Computed values

hexagonal ReSiTa (P-62m, no. 189) | DFT-PBEsol | density of electronic states g(E) within roughly 0.2 eV on either side of the Fermi level 0.654 states/eV per atom
tetragonal Ni₄P₂Y (P4₂/mnm, no. 136) | MVS | density of electronic states g(E) within roughly 0.4 eV on either side of the Fermi level 0.719 states/eV per atom
rhombohedral B₂Co₃Zr (R-3m, no. 166), Ta_Zr defect (site 1 of 2), 1 of 6 replaced | PET-MAD-S 1.6 (machine-learned potential) | substitution energy 0.53 eV
orthorhombic Ca₆GaZn₅(010) surface (Cmmm, no. 65), 7.6 Å thick | r²SCAN+SOC | vacuum work function 3.10 eV
orthorhombic AsNiTi(100) surface (Pnma, no. 62), 12.3 Å thick | DFT-r2SCAN | vacuum work function 3.17 eV
Mg2Zn4S5Se (Cm), neutral Zn-on-Mg antisite (site 2 of 2), 36-atom cell, from the pure elements | DFT-PBEsol | formation enthalpy 1.20 eV
cubic Hf₃NTi (Pm-3m, no. 221) | DFT-PBEsol | density of electronic states g(E) within roughly 0.4 eV on either side of the Fermi level 0.896 states/eV per atom | G_Hill 94.48 GPa | modulus of elasticity (Hill average) 237.0 GPa | elastic stiffness coefficient c11 277.8 GPa | elastic stiffness coefficient c12 102.2 GPa | elastic stiffness coefficient c44 99.20 GPa
tetragonal Ge₂Mo₃Si₄ (I4/mmm, no. 139), Bi_Ge defect, dopant: Bi, 10% | DFT-HSE06 | density of electronic states g(E) within roughly 0.4 eV on either side of the Fermi level 0.112 states/eV per atom
monoclinic K₂Te₂Zn (C2/c, no. 15), neutral V_Zn defect, supercell size: 30 atoms | r²SCANh | theoretical largest Eg near the Fermi energy 2.352 eV | theoretical energy separation between the highest filled and lowest empty states 0.000 eV | M_tot per cell 2 μB | max. atomic spin moment ms 0.321 μB [lab value: undoped K2Te2Zn (Ibam): band gap 3.0 eV (powder, optical)]
Mn2Fe5Ni7 (P4/mmm), Ag substituting for Ni (site 2 of 4), 7.14% Ag | DFT-PBEsol | density of electronic states g(E) within roughly 0.4 eV on either side of the Fermi level 1.026 states/eV per atom | spin polarization near EF 1.65 % | M_tot per cell 38.27 μB | max. atomic spin moment ms 2.625 μB
Ni2CuAl5 (R3m), neutral Al-on-Ni antisite (6-fold site), 32-atom cell | r²SCAN+rVV10 | density of electronic states g(E) within roughly 0.4 eV on either side of the Fermi level 0.424 states/eV per atom
tetragonal Mg₈YZn₄ (I4/mmm, no. 139), Cu_Mg defect (14-fold site), 1 of 32 replaced | DFT-PBEsol (remark: doubtful) | substitution energy 0.35 eV
cubic AuCu₂Ti (Fm-3m, no. 225) | PET-OMat-S (machine-learned potential) | G_Hill 37.13 GPa | modulus of elasticity (Hill average) 102.9 GPa | highest zone-center phonon frequency of the computed cell 232.8 cm⁻¹ | Poisson's ratio (Voigt–Reuss–Hill average) 0.385
rhombohedral Al₇As₆N (R3, no. 146), neutral Asᵢ defect, supercell size: 42 atoms | DFT-r2SCAN | largest host-atom relaxation distance 1.065 Å
NpPt (Cmcm) | DFT-PBEsol | density of electronic states g(E) within roughly 0.2 eV on either side of the Fermi level 3.752 states/eV per atom | ⟨vF⟩ 1.030 10⁵ m/s | spin polarization near EF 84.16 % | max. atomic spin moment ms 3.354 μB
Hf3ZrO (Pm-3m), N substituting for O, 25% N | DFT (LDA) | density of electronic states g(E) within roughly 0.4 eV on either side of the Fermi level 0.713 states/eV per atom